First-principles data

TaWIr3Co3 [Amm2] (at 5 GPa) was studied in r²SCAN, where its theoretical bandgap equals 0.00 eV.
ordered Cs$_2$Zn$_{0.5}$Cd$_{0.5}$SbH [Pm, no. 6] was studied in HSE06, where its volume per atom equals 38.1 Å³/atom.
NiV$_7$ [I4/mmm, no. 139] was studied in HSE06, where its volume per atom equals 12.6 Å³/atom.
Ga$_2$AgSc$_2$ [P4/mbm, no. 127] was studied in HISS, where its lowest optical phonon frequency at Γ (imaginary shown as negative) equals 69.01 cm-1.
AgAlO2 [R3m] was studied in PBEsol, where its volume per atom equals 12.3 Å³/atom. Experimentally, AgAlO2 (P63/mmc) has a volume of 11.09 Å³/atom (diffraction).
C$_6$H$_{10}$Cl$_4$N$_4$Pt [P$\bar{1}$, no. 2] (P = 1 GPa) was studied in r²SCAN+rVV10 (remark: doubtful), where its harmonic mean of the directional hole effective masses equals 3.658 m_e.
Within HSE06, Mg6Pd2AlGa [Pmm2] (-0.5% uniaxial strain along [010]) is found to have a theoretical bandgap of 0.00 eV.
MnSn2 [I4/mcm] was studied in PBEsol, where its density of states N(E) averaged over approximately E$_F$ ± 0.2 eV equals 0.534 states/eV per atom, its spin polarization ratio near the Fermi energy equals -32.67 %, its largest local magnetic moment (spin contribution) equals 2.229 μB, its MAE (positive for easy axis) equals -0.158 meV per atom, its magnetocrystalline anisotropy energy density (positive for an easy axis) equals -1.346 MJ/m³ and its orbital magnetic moment of the most magnetic element equals 0.033 μB. Experimentally, it has an ordered moment of 2.33 μB (for Mn, neutron diffraction).
Within r²SCAN, TaTiPt2 [P4/mmm] is found to have a mass density of 15.78 g/cc, an average nearest-neighbor distance ⟨d$_{NN}$⟩ of 2.750 Å, an a-axis lattice constant of 4.868 Å, a unit-cell parameter c of 2.750 Å and a mean distance d$_{avg}$ of the 8 nearest atoms from the Pt site of 2.784 Å.
MoSrF$_6$ [Fm$\bar{3}$m, no. 225] was studied in MS-B86bl, where its density of states N(E) averaged over approximately E$_F$ ± 0.2 eV equals 0.995 states/eV per atom, its spin polarization ratio near the Fermi energy equals 100 % and its largest local magnetic moment (spin contribution) equals 1.752 μB.
W$_{13}$Ta$_3$ [Amm2, no. 38] ([010] axis strained uniaxially by +2%) was studied in PET-MAD-S 1.6 (machine-learned potential), where its total energy per atom referenced to zero strain equals 5.823 meV per atom and its uniaxial stress (tension positive) equals 5.645 GPa.
Mo$_5$TaTi$_2$ [P4$_2$/mmc, no. 131] was studied in EAM (force field), where its polycrystalline transverse sound velocity equals 3.129 km s⁻¹ and its Debye temperature from elastic wave velocities equals 411.1 K.
Within BEEF-vdW, NiTiSi$_3$ [Cmmm, no. 65] is found to have a volume per atom of 14.3 Å³/atom.
Within MACE-MPA-0 (machine-learned potential), BaIrPtO6 [P312] (+0.5% biaxial strain in the (0001) plane) is found to have a volume per atom of 16.0 Å³/atom.
Al$_2$B$_2$P$_3$Sb [P3m1, no. 156] was studied in r²SCAN+SOC, where its density of states N(E) averaged over approximately E$_F$ ± 0.2 eV equals 0.194 states/eV per atom.
YCa$_3$ [Cmmm, no. 65] was studied in PBEsol, where its ΔH$_f$ equals 0.09 eV per atom.
SnSrTeO$_6$ [P312, no. 149] was studied in PBEsol, where its lowest optical phonon frequency at Γ (imaginary shown as negative) equals 125.6 cm-1, its average high-frequency dielectric constant equals 3.485, its directionally averaged long-wavelength refractive index equals 1.867 and its birefringence (n$_e$ − n$_o$) equals -0.178.
Within SevenNet-l3i5 (machine-learned potential), CuYS$_2$ [P3m1, no. 156] is found to have a Debye temperature from elastic wave velocities of 299.8 K.
Within mTASK, GeBiTe3 [P-31m] is found to have a m$_e$* of 0.22 m_e.
Within HSE06, CrRh [Pmma] is found to have a density of states N(E) averaged over approximately E$_F$ ± 0.2 eV of 0.695 states/eV per atom.
Within PBEsol, ordered Ta$_{1.25}$Nb$_{0.75}$MnIn [I4mm, no. 107] (P = 2.5 GPa) is found to have a density of states N(E) averaged over approximately E$_F$ ± 0.4 eV of 0.714 states/eV per atom.
BiAuCs$_2$ [Cmcm, no. 63] (-1.5% equibiaxial strain in (100)) was studied in GAM, where its harmonic mean of the directional hole effective masses equals 1.292 m_e.
Within r²SCAN, ordered Hf$_{0.5}$Zr$_{0.5}$PtPd$_2$ [P4/mmm, no. 123] (-0.8% equibiaxial strain in (110)) is found to have a total energy per atom referenced to zero strain of 2.001 meV per atom and a mean in-plane stress σ$_∥$ (positive = tensile) of -2.550 GPa.
ordered In$_{0.25}$Ga$_{0.75}$P$_{0.5}$As$_{0.5}$ [P3m1, no. 156] was studied in PBEsol, where its harmonic mean of the directional hole effective masses equals 0.122 m_e.